Within r²SCAN+rVV10, CsPt2Se3 [R-3m, no. 166] is found to have a volume of 27.9 Å³/atom.
PaPtP [P63/mmc] was studied in PBEsol, where its volume equals 18.6 Å³/atom.
Within r²SCAN, In2MgO8Pb4 [P-1, no. 2] is found to have a volume of 16.5 Å³/atom.
cinnabar-type HgO [P3121] was studied in rev-vdW-DF2, where its volume equals 17.0 Å³/atom. When HgO (Imm2) is measured, the volume is 16.13 Å³/atom (diffraction).
HgNa2O2 [I4/mmm, no. 139] was studied in r²SCAN, where its volume equals 15.3 Å³/atom. Measurements on it find a volume of 15.49 Å³/atom (diffraction).
Rb2O2·2H2O [Immm] was studied in r²SCAN+rVV10, where its volume equals 12.0 Å³/atom.
B2Co2Lu [I4/mmm, no. 139] was studied in r²SCAN, where its volume equals 11.0 Å³/atom.
Cl3Cs [I4/mcm, no. 140] was studied in r²SCAN+rVV10, where its volume equals 33.5 Å³/atom.
Within PBE, Ag2Bi2Sr [P4/nmm, no. 129] is found to have a volume of 29.1 Å³/atom.
Within HSE06+D3, Br2I4W [C2/m, no. 12] is found to have a volume of 32.1 Å³/atom.
CaPbPd [P-62m, no. 189] was studied in r²SCAN, where its volume equals 23.3 Å³/atom. Experimentally, it has a volume of 23.00 Å³/atom (diffraction).
Within PBE, CuSiTh [P63/mmc, no. 194] is found to have a volume of 20.3 Å³/atom.